Calculated properties

Crystal  Space group  Case  Method  Remark  Result  expt.
FePd  R-3m  (11-20) surface, 8.0 Å film  PBE  -  N(E) within ~0.2 eV of E_F 0.827 states/eV per atom; DOS spin polarization near E_F -67.12 %; maximum local spin moment 3.121 Bohr magnetons  -
Ti₂ZrN₃  #139  -  LDA  -  N(E) within ~0.4 eV of E_F 0.406 states/eV per atom  -
rock-salt HfC  Fm-3m  -  SevenNet-0 (machine-learned potential)  -  Voigt–Reuss–Hill shear modulus 151.9 GPa; E_VRH 380.6 GPa; elastic stiffness c11 540.9 GPa; elastic stiffness c12 114.6 GPa; elastic stiffness c44 120.8 GPa; Poisson's ratio (Voigt–Reuss–Hill average) 0.253  shear modulus 195 GPa (room-temperature experiment of Brown et al. 1966), Young's modulus 461 GPa (B1 NaCl, 298 K), C11 500 GPa, C12 114 GPa (B1 NaCl, 298 K), C44 180 GPa, Poisson's ratio 0.166 (ceramic)
NbScSrBaO₆  #129  -  PBE  -  cell volume per atom 14.0 A^3/atom  -
SnHgPt  #216  point defect Zn_Pt, 1-in-8 replacement  SevenNet-0 (machine-learned potential)  -  energy of substitution 0.65 eV  -
LuLa₃O₆  #8  (010)-oriented surface, film 5.8 angstroms in thickness  r2SCAN  doubtful: the cell's symmetry or starting geometry may have kept it from a lower structure  conduction band minimum below the vacuum level 1.01 eV  -
C54 TiGe2  Fddd  (001) surface, 4.4 Å film  PBEsol  -  N(E) within ~0.2 eV of E_F 0.591 states/eV per atom  -
AlGaPAs  #8  -  PBEsol+D3(BJ)  -  theoretical VBM–CBM gap 1.20 eV  -
zircon-type thorium silicate  -  (110)-oriented surface, film 12.6 angstroms in thickness  vdW-DF-cx  -  conduction band minimum below the vacuum level 2.92 eV  -
WMoS2Se2  P-3m1  Bi substituting for W, 1 in 6  PBE+D3(BJ)  doubtful  total spin magnetic moment of the cell 0.270 Bohr magnetons; maximum local spin moment 0.058 Bohr magnetons  -
Al₂GaInP₄  #8  (010)-oriented surface, film 9.9 angstroms in thickness  HSE06@PBE  -  theoretical VBM–CBM gap 1.80 eV  -
wurtzite CdS  P63mc  (11-20) surface, 8.4 Å film  SevenNet-l3i5+D3(BJ) (machine-learned potential)  -  specific surface energy 0.50 J m-2  -